DFT results

* (110)-oriented TaNbC₂ surface (space group P4/mmm, No. 123), 8.9 Å slab: PW91 computed band gap 0.00 eV
* TlGaSe2 (space group I4/mcm), (100) surface, 3.9 Å film: DFT-LDA computed band gap 0.89 eV; vs measured: bulk TlGaSe2 (monoclinic, C2/c): band gap = 1.95 eV (indirect)
* NiTiCl₆ (space group R3, No. 146), atomically thin sheet, 2-layer-thick film: PBE+D3(BJ) (remark: doubtful) hole effective mass m_h* harmonically averaged over directions 3.930 m_0
* corundum-type In2O3 (space group R-3c): SevenNet-0 (machine-learned potential) volume per atom 13.3 Å^3/atom; vs measured: volume = 12.61 Å³/atom (diffraction)